Computed values

Compound & Symmetry & Theory & Remark & Theoretical energy gap [eV] & expt. \\
\hline
YSI & Pmmn, No. 59 & optB86b-vdW & - & 2.5 & - \\
tantala & Pmmn, No. 59 & HSE06 & - & 3.9 & Ta2O5 (Amm2): band gap = 4.0 eV (powder, diffuse reflectance) \\
ZnAlPSe & R3m & HSE06+D3 & - & 2.9 & - \\
Ca7Pd8InTe8O48 & P1 & r²SCANh & - & 1.5 & - \\
La16Pd31SnB32C16 & I-42m & r2SCAN & - & 0.0 & - \\
Hf3GeO8 & I-42m & HSE06 & - & 6.4 & - \\
Mg$_{2}$TeO$_{5}$ & C2/c, No. 15 & evGW0 & - & 5.9 & - \\
RbCa2Ta3O10 & P4/mmm & HSE06 & - & 3.7 & - \\
BeGa2SiN4 & I-4 & HSE06 & - & 4.7 & - \\
yttrium hydride oxide & R$\bar{3}$m, No. 166 & DD-r²SCANH with spin-orbit coupling & - & 5.0 & YHO (fcc): optical gap = 3.6 eV (film, direct allowed transitions, approximate value) \\
orthorhombic SrPbO3 & Pnma & HSE06 & - & 1.4 & band gap = 1.76 eV (optical) \\
NdSc$_{3}$Hf$_{4}$O$_{14}$ & R$\bar{3}$m, No. 166 & HSE06 & 4f levels left out & 4.2 & - \\